DFT results

Compound & Space group & Case & observed & Method & Remark & Electron affinity [eV] \\
\hline
ZrO2 & Pca21 & (100) surface, 7.9 Å film & ZrO2 (phase not stated): electron affinity = 2.5 eV & PBE & - & 3.82 \\
Mo3Se5S & - & sheet & - & WC & doubtful & 4.10 \\
hafnium(IV) oxide(100) & P4$_{2}$/nmc & slab thickness = 3.6 Å & HfO2 (phase not stated): electron affinity = 2.7 eV & LAK & - & 1.96 \\
beta-divanadium pentoxide & P2$_{1}$/m & two-dimensional crystal, 2 ML & V2O5 (Pmmn): electron affinity = 6.46 eV & optB88-vdW & - & 7.34 \\
MgZn4S5 & R3m & (11-20) surface, 7.8 Å film & - & r2SCAN & - & 3.16 \\
BiSnSbTe$_{4}$ & - & neutral bismuth-on-antimony antisite defect (BiSb) in a sheet, simulation box of 28 atoms & - & PBE+D3(BJ) & - & 4.22 \\
Ca$_{2}$SbCl(11$\bar{2}$0) & P3m1 & slab thickness = 6.9 Å & - & HSE06@PBE & - & 2.53 \\
ordered GaTe$_{0.5}$Se$_{0.5}$ & P3m1 & two-dimensional crystal, 2 ML & - & PBE+D3(BJ) & - & 3.92 \\
gamma-tellurium(IV) oxide(010) & - & slab thickness = 5.1 Å & - & HSE03 & - & 2.61 \\
ordered Hf$_{0.5}$Ti$_{0.5}$S$_{2}$(010) & Cmmm & slab thickness = 16.8 Å & - & HSE06 & - & 5.69 \\
ordered PbS$_{0.6}$Te$_{0.4}$(11$\bar{2}$0) & R$\bar{3}$m & slab thickness = 8.6 Å & - & PBEsol & - & 3.63 \\
SiO2 & I41/amd & (100) surface, 3.5 Å film & SiO2 (amorphous): electron affinity = 0.9 eV (298 K) & r²SCAN+rVV10 & - & 2.59 \\
B2NP & R3m & (11-20) surface, 8.7 Å film & - & HSE06@PBE & - & 4.11 \\
rock-salt sodium bromide(001) & - & slab thickness = 11.8 Å & NaBr (Fm-3m): electron affinity = 0.4 eV (experimental parameter quoted from the review by Poole et al.) & HSE06@PBE & - & 1.83 \\
wurtzite carborundum(10$\bar{1}$0) & - & hydrogen-terminated film, 10.7 Å thick & - & PBE & - & 2.23 \\
digallium trisulfide(100) & Imm2 & slab thickness = 9.1 Å & - & SCAN & - & 3.98 \\
SnS & Pnma & (010) surface, 4.0 Å film & SnS (Pnma): electron affinity = 3.65 eV (single crystal, 300 K, XPS and IPES) & LDA & - & 4.21 \\
HfTiO4 & C2/m & (100) surface, 10.0 Å film & - & rev-vdW-DF2 & - & 4.24 \\
GeO2 & C2/m & (001) surface, 12.8 Å film & - & PBE & - & 5.85 \\
Al$_{3}$Ga$_{2}$InTe$_{6}$ & - & two-dimensional crystal & - & HSE06@PBE & doubtful & 3.13 \\
Al$_{2}$Ga$_{3}$As$_{3}$Sb$_{2}$(11$\bar{2}$0) & R3m & slab thickness = 4.1 Å & - & PBE+D3(BJ) & - & 3.49 \\
SnPbO$_{2}$Cl$_{2}$ & Pc & two-dimensional crystal, layer number N = 1 & - & optB88-vdW & - & 5.07 \\
GaVC2 & R3m, No. 160 & (11-20) facet, film thickness 9.8 Å & - & LDA & - & 4.18 \\
wurtzite ZnTe & P63mc & (10-10) surface, 15.1 Å film & ZnTe (cubic, F-43m): electron affinity = 3.5 eV & WC & - & 3.81 \\